First-principles data

Crystal; Space group; System; Theory; Remark; Top optical phonon [cm⁻¹]; measured
ordered Si1.5Ge0.5C3; Cm, No. 8; -; r2SCAN; without LO-TO splitting; 967; -
SrZn5; F-43m, No. 216; -; r2SCAN; without LO-TO splitting; 198; -
Rb2Pt; Fm-3m, No. 225; -; PBEsol; without LO-TO splitting; 78; -
Li2Cu; I4/mmm, No. 139; constrained to the Ag2Cu lattice; r2SCAN; without LO-TO splitting; 336; -
RbHgGaF6; P312, No. 149; -; HISS+SOC; without LO-TO splitting; 531; -
V5Au; Cmmm, No. 65; -; PBEsol; without LO-TO splitting; 293; -
L12 Pt3Sn; -; under biaxial strain of -0.5% in the (111) plane; HISS+SOC; without LO-TO splitting; 185; -
CuAu5; Cmmm, No. 65; -; PBEsol; without LO-TO splitting; 158; -
AlPbO3; P-31m, No. 162; -; PBEsol; without LO-TO splitting; 663; -
sphalerite (ZnS); -; under biaxial strain of +0.8% in the (110) plane; PBEsol; without LO-TO splitting; 275; unstrained ZnS (F-43m): highest zone-centre phonon 276.9 cm⁻¹ (inelastic neutron scattering at room temperature)
Pb6SSe5; C2/m, No. 12; -; r2SCAN; without LO-TO splitting; 166; -
Ac3H3I2ClBr3; Cm, No. 8; -; r2SCAN+D3(BJ); without LO-TO splitting; 1034; -
LaPd5Al2; I4/mmm, No. 139; -; PBEsol; without LO-TO splitting; 331; -
Hf2S; P63/mmc, No. 194; under biaxial strain of -2.4% in the (10-10) plane; HSE06; without LO-TO splitting; 345; -
BaZn2As2; P4/mmm, No. 123; -; r2SCAN; without LO-TO splitting; 177; -
CdSn3Te4; P4/mmm; -; HSE06; without LO-TO splitting; 114; -